First-principles data

compound & symmetry & case & theory & remark & result & observed \\
\hline
Zr₂CoRu & Fm-3m, #225 & (111) slab & DFT (r2SCAN) & - & WF 3.36 eV & - \\
MoB & Pnma, #62 & (410) slab, slab: large & RPBE & - & DFT-RPBE adsorption energy E_ads of F -0.49 eV & - \\
AgS₂ & Pbcm, #57 & - & r2SCAN+rVV10 & - & mean atomic volume 22.7 Å^3/atom & - \\
Ti₂AgC & P-3m1, #164 & (0001) slab & DFT (r2SCAN) & - & surface energy 0.80 J/m2 & - \\
K₂BaO₂ & P-3m1, #164 & (01-12) slab & DFT (r2SCAN) & - & IE (semilocal DFT) 2.65 eV; electron affinity (semilocal DFT) -0.10 eV & - \\
SnB₄O₇ & P2/c, #13 & - & DFT (r2SCAN) & - & shear modulus 27 GPa; Young modulus 68 GPa & - \\
AgCu₂VTe₄ & P-42m, #111 & - & DFT (r2SCAN) & - & high-frequency dielectric constant ε∞ (r2SCAN) 9.30 & - \\
ordered MgTe₀.₈S₀.₂ & I-4m2, #119 & - & r2SCAN+rVV10 & - & mean atomic volume 30.9 Å^3/atom & - \\
Li₃SiTe₃ & P-3, #147 & - & r2SCAN+rVV10 & - & computed minimum direct energy gap 1.73 eV & - \\
BAs & R-3m, #166 & - & r2SCAN+rVV10 & - & mean atomic volume 13.8 Å^3/atom & BAs (F-43m): volume 13.63 Å³/atom (diffraction) \\
HfZrSe & P4/nmm, #129 & - & DFT (r2SCAN) & - & formation energy from the elements -0.88 eV atom⁻¹ & - \\
K₂CaSnO₄ & I-4, #82 & (100) slab & the study of adsorption in HSE06+D4 (starting from r2SCAN's structures) & - & HSE06+D4 adsorption energy of hydrogen 0.00 eV & - \\
LaAg₈Mn₇F₄₈ & P1, #1 & - & r2SCAN+U & the magnetic order is undecided & magnetic moment 0.19 μB per atom & - \\
Hf₄Zr₅ & P6₃/mmc, #194 & - & PBEsol, with faces that a learned potential relaxed and DFT didn't & - & formation energy of a 5 nm nanoparticle from MLIP-relaxed slabs (no DFT relaxation) 0.342 eV atom⁻¹ & - \\
Y₂MgCu₂ & P4/mbm, #127 & - & DFT (r2SCAN) & - & density 5.07 g/cm³; cohesive energy Ec 3.78 eV atom⁻¹; N(EF) 1.072 per eV per atom & - \\
Cd3As2S8 & P-4n2 & - & HSE06+D3 & - & computed minimum direct energy gap 3.13 eV; computed band gap with SOC 3.13 eV; density 3.85 g/cm³; formation energy ΔEcp relative to the most competing phases 88 meV atom⁻¹ & - \\